Simulation summary

BaPdGe3 (I4mm), -2% uniaxial strain along [110]
functional: optB88-vdW
calculated band gap: 0.00 eV

CdZnGe2P4 (I-4)
functional: HLE17
calculated band gap: 1.33 eV

hafnium diselenide (#166), external pressure of 1 GPa
functional: sX-LDA
calculated band gap: 0.51 eV
measured: HfSe2 (P-3m1) at ambient pressure: band gap 1.24 eV (300 K, transmittance and thermoreflectance)

KMg2Cd2Bi3 (#166)
functional: r²SCAN
calculated band gap: 0.00 eV

AgCuSn (#26)
functional: HISS
calculated band gap: 0.00 eV

TiGeO4 (#65), external pressure of 5 GPa
functional: TPSSh
calculated band gap: 2.32 eV

YTlSe2 (#194), +2% biaxial strain parallel to (0001)
functional: DD-PBE0
calculated band gap: 1.92 eV

TaMo4 (R-3m)
functional: MGGAC
calculated band gap: 0.00 eV

CaAlGa3 (#119)
functional: vdW-DF3-opt1
calculated band gap: 0.00 eV

SnSi3Ge6 (Cm), +1.12% shear strain between [010] and [100]
functional: HSE06
calculated band gap: 0.85 eV

CsInCl3 (#148)
functional: WC
calculated band gap: 1.56 eV
measured: CsInCl3 (charge-ordered distorted double perovskite, I4/m): optical gap 3.0 eV (300 K, optical absorbance)

CuAg (#191)
functional: HSE06
calculated band gap: 0.00 eV

Cd3SeTe2 (P-4m2)
functional: HSE06
calculated band gap: 1.35 eV

Ta2MoSe4Te2 (P3m1)
functional: PBEsol+DMFT
calculated band gap: 0.00 eV

monoclinic Cu2GeS3 (Cc), +1.5% biaxial strain in the (001) plane
functional: HSE06
calculated band gap: 1.31 eV
measured: unstrained Cu2GeS3 (Cc): band gap 1.65 eV (powder, 295 K, quantum-efficiency edge)

TlLiCd3O4 (Cm)
functional: HSE06
calculated band gap: 2.26 eV

HfNi2Si2 (#139)
functional: SCAN
calculated band gap: 0.00 eV

TiNiB (#63)
functional: HSE06
calculated band gap: 0.00 eV

RbK2I3 (P-3m1)
functional: LDA
calculated band gap: 3.53 eV

Zn5HgS2Te4 (#156)
functional: HSE06
calculated band gap: 0.63 eV

ZrMo3C4 (#139), in the ZrTa3C4 lattice
functional: HSE06
calculated band gap: 0.00 eV

ordered In0.25Ga0.25Al0.5Sb0.75As0.25 (#8)
functional: DD-PBE0
calculated band gap: 0.91 eV

Ba2CuAgCd2S5 (#8)
functional: TASK
calculated band gap: 1.93 eV

ordered Ba0.25Sr0.5Ca0.25Te (#10), +0.5% biaxial strain parallel to (100)
functional: PBEsol
calculated band gap: 1.46 eV